First-principles data

1. Cd3HgS2Se2 in Cm, (010) surface plane, t_film = 6.5 Å: PBE ionization potential 5.8 eV
2. antimony(III) phosphate, freestanding sheet: PBEsol ionization potential 6.7 eV
3. InSbSTe2 in R3m, sheet, 1 layer: r2SCAN+D3(BJ) (remark: doubtful) ionization potential 5.6 eV
4. alpha-quartz SiO2 in P3221, (0001) surface, 12.7 Å film: PBE+D3(BJ) ionization potential 8.3 eV [observed: SiO2 (amorphous): ionisation energy = 9.4 eV]
5. polar orthorhombic hafnia in Pca2_1, (100) surface plane, t_film = 10.5 Å: PBE ionization potential 7.0 eV
6. vacancy-ordered double perovskite cesium hexachlorotellurate, (111) surface plane, t_film = 18.1 Å: PBEsol ionization potential 6.1 eV
7. Bi2Te2Se in R3m, freestanding sheet, thickness of 2 layers: PBE+D3(BJ) (remark: doubtful) ionization potential 4.8 eV
8. SnO2 in P42/nmc, (100) surface, 10.8 Å film: HSE06 ionization potential 7.7 eV [observed: SnO2 (P42/mnm): ionisation energy = 8.6 eV]
9. alpha-gallium(III) oxide in R-3c, (0001) surface plane, t_film = 4.5 Å: PBE ionization potential 6.1 eV
10. AgCuBr2 in P3m1, (11-20) surface plane, t_film = 8.3 Å: PBEsol ionization potential 5.3 eV
11. lead(II) selenide in Cmcm, freestanding sheet, thickness of 2 layers: PW91 ionization potential 4.5 eV
12. boron nitride in P-6m2, freestanding sheet, thickness of 3 layers: LDA ionization potential 6.1 eV
13. indium monotelluride, freestanding sheet: LDA ionization potential 5.5 eV
14. Ge4SSeTe2 in Pm, freestanding sheet, thickness of 2 layers: rev-vdW-DF2 (remark: doubtful) ionization potential 4.5 eV
15. MgSiP2 in Pna21, (010) surface, 8.1 Å film: PBEsol ionization potential 5.6 eV
16. strontium nitride iodide in R-3m, (11-20) surface plane, t_film = 5.9 Å: PBEsol+D3(BJ) ionization potential 2.3 eV
17. vacancy-ordered double perovskite cesium hexaiodostannate, (111) surface plane, t_film = 13.9 Å: PBEsol ionization potential 5.7 eV [observed: Cs2SnI6 (Fm-3m): ionisation energy = 5.94 eV (powder, 300 K, UPS)]
18. Ge2SiC in R3m, (11-20) surface plane, t_film = 3.5 Å: PBE+D3(BJ) ionization potential 4.8 eV
19. ordered GeS0.5Se0.5 in Pmc2_1, freestanding sheet, 1 ML: rev-vdW-DF2 ionization potential 4.8 eV [observed: GeS0.5Se0.5 (alloy, Pnma): ionisation energy = 5.6 eV (XPS)]
20. zinc-blende GaAs in F-43m, (110) surface, 14.3 Å film: PBEsol ionization potential 4.9 eV [observed: ionisation energy = 5.4 eV (single crystal, (110) face, cleaved surface, photoelectric yield spectra)]
21. Al2Si2O7 in C2/c, (001) surface plane, t_film = 13.2 Å: PBEsol ionization potential 6.9 eV
22. CrSiTeS2, freestanding sheet: PBE (remark: not the ground state) ionization potential 5.5 eV
23. SnZnSe2 in R3m, freestanding sheet, thickness of 2 layers: PBE (remark: doubtful) ionization potential 4.5 eV
24. CdZnSSe in R3m, (11-20) surface plane, t_film = 8.1 Å: PBE+D3(BJ) ionization potential 5.9 eV
25. AgAsO2 in C2, (001) surface plane, t_film = 18.9 Å: PBEsol ionization potential 5.2 eV
26. SnSiO4 in P-421m, (100) surface, 6.7 Å film: HSE06@PBE ionization potential 9.0 eV
27. SnGeSTe in Cm, (010) surface plane, t_film = 6.3 Å: BLYP ionization potential 4.4 eV
28. GST124 in R3m, freestanding sheet, thickness of 2 layers: HSE06 (remark: doubtful) ionization potential 4.2 eV
29. ilmenite magnesium metatitanate, (0001) surface plane, t_film = 4.7 Å: PBE ionization potential 4.1 eV
30. HgP4 in P2_1/c, (010) surface plane, t_film = 13.0 Å: PBEsol ionization potential 4.9 eV
31. epsilon-indium monoselenide, freestanding sheet, thickness of 2 layers: rSCAN ionization potential 6.0 eV
32. monoclinic ZrO2 in P21/c, (001) surface, 8.0 Å film: PBE ionization potential 7.1 eV